orthorhombic Nb2 Re1 Se8 W1 (space group Pmm2, no. 25)
functional: LDA+SOC
net magnetic moment μ: 0.00 μ_B/atom

monoclinic F3 Mn1 (space group C2/c, no. 15), parallel spin configuration
functional: DFT (PBEsol)
net magnetic moment μ: 1.00 μ_B/atom

zeta-Mn2N
functional: hybrid DFT (HSE06)
remark: doubtful: it relaxed to a cell whose proportions differ from the given one's by over 8%
net magnetic moment μ: 3.00 μ_B/atom

monoclinic Ag1 Cu5 Ni2 (space group C2/m, no. 12), uniaxially strained by +3% along [001]
functional: DFT (PBEsol)
net magnetic moment μ: 0.00 μ_B/atom

hexagonal Co1 Pd3 (space group P63/mmc, no. 194)
functional: DFT (PBEsol)
net magnetic moment μ: 0.78 μ_B/atom
measured: Co1 Pd3 (alloy, Fm-3m): saturation moment per atom 0.85 μB (magnetic induction)

cubic F6 Hg2 Mn2 O1 (space group Fd-3m, no. 227)
functional: PBE+U
net magnetic moment μ: 0.89 μ_B/atom

trigonal Mo2 Se8 Ta1 V1 (space group P3m1, no. 156), constrained to the VMo2TaS8 lattice
functional: r2SCAN+rVV10
net magnetic moment μ: 0.14 μ_B/atom

rhombohedral DyOF
functional: hybrid DFT (HSE06)
net magnetic moment μ: 1.67 μ_B/atom

trigonal Al4 Fe3 Mn2 (space group P-3m1, no. 164), at 4 GPa
functional: DFT (PBEsol)
net magnetic moment μ: 0.68 μ_B/atom

tetragonal Cs2 F2 I4 Mn1 (space group I4/mmm, no. 139)
functional: DFT (r2SCAN)
net magnetic moment μ: 0.34 μ_B/atom

orthorhombic Fe3 O4 (space group Cmcm, no. 63), at 15 GPa
functional: optPBE-vdW
remark: not the ground state
net magnetic moment μ: 1.32 μ_B/atom
measured: Fe3 O4 (magnetite) at ambient pressure: saturation moment per atom 0.586 μB (extrapolated to 0 K)

hexagonal Co6 Ge6 U1 (space group P6/mmm, no. 191), uniaxially strained by +2.4% along [11-20]
functional: DFT (r2SCAN)
net magnetic moment μ: 0.60 μ_B/atom

orthorhombic Co1 Fe1 Si1 (space group Pnma, no. 62), (010) plane strained biaxially by -1.2%
functional: N12
net magnetic moment μ: 0.14 μ_B/atom

orthorhombic Al6 Co8 Ge1 In1 (space group Fmmm, no. 69)
functional: optPBE-vdW
net magnetic moment μ: 0.10 μ_B/atom

orthorhombic Fe6 Mn1 Ni1 (space group Pmm2, no. 25)
functional: BEEF-vdW
net magnetic moment μ: 2.30 μ_B/atom

tetragonal Co2 Hf1 In2 Ir2 Zr1 (space group P-4m2, no. 115)
functional: LDA (VWN)
net magnetic moment μ: 0.21 μ_B/atom

rhombohedral Al1 As1 Ni1 Se1 (space group R3m, no. 160), constrained to the ZnAlAsSe lattice
functional: BEEF-vdW
remark: doubtful
net magnetic moment μ: 0.30 μ_B/atom

tetragonal Cr2 Ge2 Sc1 (space group I4/mmm, no. 139)
functional: PBEsol+U
net magnetic moment μ: 0.00 μ_B/atom

orthorhombic Ca1 Mn2 O5 (space group Pmmn, no. 59), uniaxial strain ∥ [001]: +3%, transverse dimensions constant
functional: hybrid DFT (HSE06)
net magnetic moment μ: 0.00 μ_B/atom

Ni2Co3Ru5 (space group Amm2), Amm2 order with 50% unlike pairs
functional: OFR2
net magnetic moment μ: 0.26 μ_B/atom

MnS2 (space group Fmm2)
functional: rev-vdW-DF2+SOC
net magnetic moment μ: 0.34 μ_B/atom

orthorhombic Fe1 Ga1 Mo1 (space group Imm2, no. 44), ↑↑↓
functional: DFT (PBEsol)
net magnetic moment μ: 0.00 μ_B/atom

rhombohedral Gd1 Mg2 Pt9 (space group R-3m, no. 166)
functional: MS-B86bl
net magnetic moment μ: 0.59 μ_B/atom

Ru2Co3Ni (space group Pm), at 4.5 GPa
functional: DFT (PBEsol)
net magnetic moment μ: 0.69 μ_B/atom